Within HSE06, Hf2AuCu [P4/mmm] is found to have a calculated band gap of 0.00 eV.

Within PBEsol, EuB2 [I4/mmm] (remark: not the ground state) is found to have an energy of formation of 0.68 eV per atom.

monoclinic Hg1 Li2 Se1 Sn1 Te3 [Cm] ([010] axis strained by +2.4%, remaining dimensions unchanged) was studied in LDA, where its calculated band gap equals 0.31 eV.

Within r2SCAN+SOC, hexagonal C2 Ga1 Se1 Ti4 [P-6m2] is found to have a density of states within about 0.2 eV of the Fermi level of 0.260 states/eV per atom.

cubic Al4 Sc1 Ti1 [F-43m] was studied in HSE06, where its lowest optical phonon at the zone centre (negative if imaginary) equals 144.5 cm⁻¹.

Within PET-MAD-S 1.6 (machine-learned potential), rhombohedral Ag1 Ga1 Mg2 [R3m] is found to have an energy of formation of -0.09 eV per atom.

KVF2Cl2 [P4/mmm] was studied in PBEsol, where its energy of formation equals -2.23 eV per atom.

cubic Cu1 Ga1 Mg1 Pd1 [F-43m] was studied in revTPSS, where its calculated band gap equals 0.00 eV.

hexagonal Ag1 Al6 Au3 Sr2 [P-6m2] was studied in PET-OMAD-S (machine-learned potential), where its shear modulus (Hill average) equals 43.57 GPa, its Young's modulus (Hill average) equals 110.8 GPa, its highest zone-centre vibration of the computed cell equals 361.0 cm⁻¹, its energy of mixing from SrAg2Al3 and SrAu2Al3 in the P6/mmm structure equals -1.327 meV/atom, its Poisson's ratio (Hill average) equals 0.271 and its longitudinal speed of sound in a polycrystal equals 4.344 km/s.

Within HSE06, monoclinic Al1 B1 Ga1 In1 P4 [Pm] is found to have a calculated smallest direct gap of 1.239 eV.

Within BEEF-vdW, tetragonal Cu1 Mn2 Ni3 [P4/mmm] is found to have an energy of formation of -0.10 eV per atom.

Within PBEsol, tetragonal Ca2 Rh1 [I4/mmm] is found to have an elastic constant C13 of 17.57 GPa, an elastic constant C33 of 37.51 GPa, an elastic constant C44 of 13.39 GPa, a Drude plasma energy (mean over directions) of 4.766 eV, a Drude plasma energy (in the basal plane) of 4.729 eV and a Drude plasma energy (along c) of 4.839 eV.

Within HSE06, rhombohedral Hg2 Se4 Te1 Zn3 [R3m] (under biaxial strain of +0.5% in the (0001) plane) is found to have a calculated smallest direct gap of 0.664 eV, an energy relative to the unstrained cell of 0.405 meV/atom and a mean in-plane stress, positive in tension of 0.484 GPa.

Sr2OTe [P4/nmm] (on the lattice of Ba2OTe) was studied in WC (remark: doubtful: the result may owe much to the strain of another method's geometry), where its calculated band gap equals 1.88 eV.

cubic Al1 Cu4 Mg1 [F-43m] was studied in PBEsol, where its volume equals 13.2 Å³ per atom.

B2 NiMn (uniaxial strain ∥ [001]: +1.5%) was studied in r2SCAN, where its lowest optical phonon at the zone centre (negative if imaginary) equals 259.2 cm⁻¹.

Within HISS, trigonal Ba2 Ni1 Pt2 [P-3m1] is found to have a volume of 32.0 Å³ per atom.

Within HSE06, Li2GeSiS4 [Fmm2] is found to have a calculated band gap of 2.18 eV.

Within PBEsol, monoclinic Mg1 O4 Sr1 [C2] is found to have a static permittivity of 9.0.

Within SevenNet-l3i5+D3(BJ) (machine-learned potential), tetragonal Au1 Cs2 Na1 O1 [P4/mmm] is found to have a shear modulus (Hill average) of 10.91 GPa, a Young's modulus (Hill average) of 27.46 GPa, an elastic constant C11 of 39.70 GPa, an elastic constant C12 of 7.65 GPa, an elastic constant C13 of 8.80 GPa and an elastic constant C33 of 40.41 GPa.

2H-gallium(III) phosphide was studied in GFN1-xTB (tight binding), where its volume equals 22.5 Å³ per atom. In the lab, GaP (F-43m) shows a volume of 20.24 Å³/atom (diffraction).

Within r2SCAN, MoRu3Al2 [Cmmm] is found to have a density of 9.084 g/cm³, a mean distance to the nearest neighbour of 2.610 Å, a lattice constant a of 4.282 Å, a lattice constant b of 12.77 Å, a lattice constant c of 3.029 Å and a mean distance from the Mo site to its 8 nearest neighbours of 2.613 Å.

cubic Ni4 Pd1 Sc1 [F-43m] ([110] axis strained by +3%, remaining dimensions unchanged) was studied in HSE06, where its density of states within about 0.2 eV of the Fermi level equals 0.769 states/eV per atom, its energy relative to the unstrained cell equals 8.915 meV/atom and its uniaxial stress, positive in tension equals 7.327 GPa.

monoclinic Al1 In2 Ir2 [C2/m] was studied in N12, where its density of states within about 0.4 eV of the Fermi level equals 0.336 states/eV per atom.